Calculations on pyrophanite (manganese(II) titanate) in R-3 with PET-OMat, harmonic, on a structure that the potential relaxed and DFT didn't (remark: without LO-TO splitting) yield an ω_max(Γ) of 652 cm-1. As measured, it has a highest zone-centre phonon of 684 cm⁻¹ (ilmenite, ceramic, 300 K, Raman spectroscopy).
With r²SCAN, we obtain for orthorhombic zinc germanium nitride a unit-cell parameter a of 5.447 Å, a b of 6.425 Å and a unit-cell edge length c of 5.188 Å. As measured, it has a = 6.44, b = 5.467, c = 5.191 Å (ordered orthorhombic, wurtzite-derived, Pna21 setting, x-ray diffraction, on the paper's own axes).